Calculated properties

| Formula | Symmetry | Case | experiment | Method | Remark | Result |
|---|---|---|---|---|---|---|
| Hg2Mg2S3Te | No. 99 | on the lattice of Hg2Cd2S3Te | - | PBEsol+D3(BJ) | - | calculated band gap 0.00 eV |
| CaRu2BPb2 | P4/mmm | - | - | BLYP | - | electronic density of states near the Fermi level (within about 0.2 eV) 0.365 states/eV per atom |
| C4H16Cl6N2Pt | No. 71 | at 2 GPa | - | r2SCAN+D3(BJ) | doubtful | average electron effective mass 1.24 m_e |
| Ru2Co3Si10 | No. 166 | at 5 GPa | - | MACE-MPA-0 (machine-learned potential) | - | average volume per atom 13.5 Å3/atom |
| In2AlN3 | No. 156 | +1% uniaxial strain along [0001] | - | LAK | - | calculated band gap 0.86 eV |
| TaPd3Rh5 | No. 44 | - | - | SevenNet-l3i5 (machine-learned potential) | - | G_VRH 57.49 GPa; Young's modulus (Voigt–Reuss–Hill average) 158.9 GPa; Hill-averaged Poisson ratio 0.382; polycrystalline longitudinal sound velocity 4.926 km s⁻¹; transverse wave speed cT in a polycrystalline solid 2.150 km s⁻¹; θD^el 292.8 K |
| Mg2CdZnS4 | No. 156 | -1.2% biaxial strain in the (0001) plane | - | DSH | - | calculated band gap 3.68 eV |
| Cr3AlB4 | No. 47 | - | - | DFT (PBEsol) | - | electronic density of states near the Fermi level (within about 0.2 eV) 0.481 states/eV per atom |
| Nb2SnVS8 | No. 25 | - | - | HSE06+D3(BJ) | doubtful: the cells may be in different spin or electronic states, so their differences needn't come from the stated change | electronic density of states near the Fermi level (within about 0.4 eV) 0.130 states/eV per atom; spin polarisation in the vicinity of the Fermi level -44.46 % |
| Pt7Pb | No. 225 | - | - | WC | - | electronic density of states near the Fermi level (within about 0.2 eV) 1.148 states/eV per atom |
| TiNi2Au | P4/mmm | - | - | LAK | doubtful: it includes the strain energy of another functional's geometry | heat of formation -0.13 eV per atom |
| C6H28N6S6Ge2 | No. 2 | - | - | DFT-LDA | doubtful: the cell isn't fully relaxed | average volume per atom 9.5 Å3/atom |
| NaClF | No. 139 | +0.8% biaxial strain in the (110) plane | - | DFT (r2SCAN) | - | calculated band gap 2.28 eV |
| TaTi2S2Se4 | Cm | - | - | rVV10 | - | average volume per atom 21.8 Å3/atom |
| SrCoHgGa2 | No. 123 | - | - | hybrid DFT (HSE06) | doubtful: it includes the strain energy of another functional's geometry | heat of formation -0.18 eV per atom |
| Ni2InCuSn4 | No. 164 | - | - | AM05 | doubtful: it includes the strain energy of another functional's geometry | heat of formation -0.16 eV per atom |
| CsGaSe3 | No. 9 | - | CsGaSe3 (P21/c): optical gap = 2.17 eV (at an unstated temperature, by diffuse reflectance, on a powder) | DFT-LDA | - | calculated band gap 1.62 eV |
| W3NbS6Te2 | No. 44 | - | - | rVV10 | - | average volume per atom 21.0 Å3/atom |
| InAl3N4 | No. 6 | +3% biaxial strain in the (001) plane, other dimensions held | - | DFT (PBEsol) | - | lowest q = 0 optical phonon frequency ν_opt (minus sign if imaginary) 136.4 1/cm; mean electronic dielectric constant ε∞ 5.481; n_avg (long-wavelength limit, mean over directions) 2.341 |
| Pb2In2S3Po2 | No. 164 | +0.8% biaxial strain in the (0001) plane | - | rVV10 | - | average volume per atom 29.5 Å3/atom |
| TaMoS2Se2 | No. 160 | - | - | r2SCAN+D3(BJ) | - | cell parameter a 3.315 Å; c-axis lattice parameter 37.32 Å; D_calc 6.997 g/cm³; average nearest-neighbor distance ⟨dNN⟩ 2.477 Å |
| B4P3Bi | No. 121 | - | - | DFT (PBEsol) | - | lowest q = 0 optical phonon frequency ν_opt (minus sign if imaginary) 179.2 1/cm |
| C16H30Si2 | No. 2 | at 1.5 GPa | - | TASK | - | calculated band gap 4.11 eV |
| Pb3HgSSe3 | No. 8 | - | - | DFT-LDA | doubtful: it includes the strain energy of another functional's geometry | heat of formation -0.39 eV per atom |
| Tl3SbBr6 | Fm-3m | on the lattice of Cs3SbBr6 | - | DFT (PBEsol) | - | calculated smallest valence-to-conduction band gap at the same k-point 1.419 eV |
| CF4 | Cmc21 | at 3 GPa | - | rev-vdW-DF2 | doubtful | hole effective mass (harmonic mean over directions) 5.138 m_e |
| MgHg2Zn3S6 | No. 8 | - | - | DFT (PBEsol) | - | hole effective mass (harmonic mean over directions) 0.371 m_e |
| Ca3LaSe4 | No. 65 | -2.25% uniaxial strain along [010] | - | DFT (r2SCAN) | - | first-shell La bond distance (max.) 3.038 Å; average transverse strain 0.276 % |
| Ga3In4As4Sb3 | R3m | +1% biaxial strain in the (0001) plane | - | DFT (r2SCAN) | - | energy difference ΔE with respect to the unstrained lattice 2.216 meV per atom; mean in-plane stress σ∥ (positive = tensile) 1.222 GPa |
| GeBi2Te4 | R-3m | +1% biaxial strain in the (10-10) plane | - | r2SCAN+rVV10 | - | hole effective mass (harmonic mean over directions) 0.220 m_e; energy difference ΔE with respect to the unstrained lattice 1.180 meV per atom; mean in-plane stress σ∥ (positive = tensile) 0.577 GPa |
| Mg2CoCuO6 | R3 | - | - | DFT (PBEsol) | doubtful | average volume per atom 9.4 Å3/atom |
| C10H6As4Te4 | Fmmm | - | - | SCAN+rVV10 | - | hole effective mass (harmonic mean over directions) 0.827 m_e |